Computed values

We ran r2SCAN+rVV10 on NbO2(NO3) (P21/m) and found that its V/N is 13.2 Å3/atom.

When Cu5Hg2Ga5Cl24 (#3) (non-spin-polarized) is calculated with DFT-r2SCAN, the V/N is 26.0 Å3/atom.

We ran r2SCAN+rVV10 on InBO2 (Cmc21) and found that its V/N is 14.5 Å3/atom.

When Na2B3N3Se (P321) is calculated with r2SCAN+rVV10, the V/N is 14.5 Å3/atom.

When delta-tantalum nitride is calculated with r2SCAN+rVV10, the V/N is 10.6 Å3/atom. In experiments on TaN (P6/mmm), the volume is 11.31 Å³/atom (diffraction).

When ReMn3Sb2 (P-4m2) is calculated with DFT-r2SCAN, the V/N is 18.0 Å3/atom.

When NaTlBeF4 (#82) is calculated with DFT-r2SCAN, the V/N is 16.4 Å3/atom.

When NaCdPO4 (sodium cadmium phosphate) (#43) is calculated with r2SCAN+rVV10, the V/N is 12.1 Å3/atom. As measured, NaCdPO4 (Pna21) has a volume of 12.71 Å³/atom (diffraction).

When rock-salt cerium arsenide is calculated with DFT-r2SCAN, the V/N is 28.2 Å3/atom. In experiments on CeAs (Fm-3m), the volume is 27.82 Å³/atom (diffraction).

When Ni4SiP (Pmc21) is calculated with DFT-r2SCAN, the V/N is 11.0 Å3/atom.

When Ca2H3Br (P63/mmc) is calculated with DFT-r2SCAN, the V/N is 15.0 Å3/atom.

When Li2SnCl6 (#162) is calculated with r2SCAN+rVV10, the V/N is 22.4 Å3/atom.

We ran r2SCAN+rVV10 on Li2PbZnO4 (I-4m2) and found that its V/N is 10.3 Å3/atom.

We ran DFT-r2SCAN on BaAlSi (#187) and found that its V/N is 27.9 Å3/atom.

We ran r2SCAN+rVV10 on CsCuSc2O4 (#187) and found that its V/N is 14.3 Å3/atom.

We ran r2SCAN+rVV10 on Sr2(O2)Cl2 (C2/m) and found that its V/N is 21.6 Å3/atom.